Simulation summary

Calculations on CsRbPd2F6 (space group Fm-3m) (transition: Néel) with r2SCAN linear response, mean field yield a mean-field Néel temperature T_N from linear-response theory of 1056 K.
Calculations on H8Na6V (space group Fm-3m, #225) with DFT-r2SCAN yield a calculated density of 1.62 g/cm^3, an energy above the lowest-energy combination of other phases of -4 meV/atom and a cohesive energy E_c of 2.28 eV/atom.
Calculations on CoP4 (space group P21/c) with DFT-r2SCAN yield a mean atomic volume of 14 Å³/atom.
Calculations on Ca2Sn (space group P-62m) with DFT-r2SCAN yield an E_form of -0.7 eV/atom.
Calculations on Ba3GaH5Sn (space group R3m, #160) with DFT-r2SCAN yield an electronic dielectric permittivity ε_el (r2SCAN meta-GGA) of 7.53.
With r2SCAN+rVV10, we obtain for B4CrDy (space group Pbam, #55) a bulk modulus K of 211 GPa.
With DFT-r2SCAN, we obtain for Sr2CaBN3 (space group P4/mmm) an E_form of -1.1 eV/atom.
With r2SCANh, we obtain for Ba2MnO3 (space group C222_1, #20) a mean atomic volume of 18 Å³/atom. In the lab, Ba2MnO3 (Cc) shows a volume of 17.88 Å³/atom (diffraction).
With DFT-PBE, we obtain for millerite (nickel monosulfide) a mean atomic volume of 14 Å³/atom. Experiment gives NiS (R3m) a volume of 14.02 Å³/atom (diffraction).
With DFT-HSE06, we obtain for CsPb2LaF8 (space group P-3m1) an E_form of -3.1 eV/atom.
With DFT-HSE06, we obtain for LiScSiO4 (space group Pnma) a net spin moment of 0.0 μB/atom.
With r2SCAN+rVV10, we obtain for AsCaK (space group P-6m2, #187) a net spin moment of 0.0 μB/atom.
Calculations on La2O10Sr7 (space group R-3m, #166) with DFT-HSE06 yield a calculated E_g^dir of 4.98 eV.
Calculations on As2Au3Rb2Tl (space group R-3m, #166) with r2SCAN+rVV10 yield a bulk modulus K of 30 GPa.
With DFT-r2SCAN, we obtain for KRuF4 (space group Cmcm) a net spin moment of 0.0 μB/atom.
Calculations on Hf3Ir2Mo3 (space group R32, #155) with DFT-r2SCAN yield a mean atomic volume of 17 Å³/atom.
With DFT-HSE06, we obtain for O2RbSc (space group P6_3/mmc, #194) a calculated band gap of 5.1 eV.
Calculations on AsTeTi (space group Immm, #71) with r2SCAN+rVV10 yield a mean atomic volume of 20 Å³/atom. As measured, AsTeTi (Immm) has a volume of 20.00 Å³/atom (153 K, diffraction).
Calculations on Co2Fe2O11Sr4 (space group R-3m, #166) with DFT-r2SCAN yield a calculated band gap of 1.0 eV.
With r2SCAN+rVV10, we obtain for CI4 (carbon tetraiodide) (space group I-42m, #121) a calculated density of 4.72 g/cm^3, an energy above the lowest-energy combination of other phases of 548 meV/atom and a cohesive energy E_c of 2.16 eV/atom. Experimentally, CI4 (phase not stated) has a density of 4.34 g/cm³.
Calculations on NpIr2Si2 (space group P4/nmm) with DFT-r2SCAN yield an E_form of -1.0 eV/atom.
With r2SCAN+U, we obtain for Ba2CoO6Sb (space group P6_3mc, #186) a calculated E_g^dir of 2.72 eV.
With DFT-r2SCAN, we obtain for SnTi6Zn (space group P-6m2, #187) a bulk modulus K of 114 GPa.
With DFT-r2SCAN, we obtain for CoGe2Mn2Ni (space group P-6m2, #187) a calculated band gap of 0.0 eV.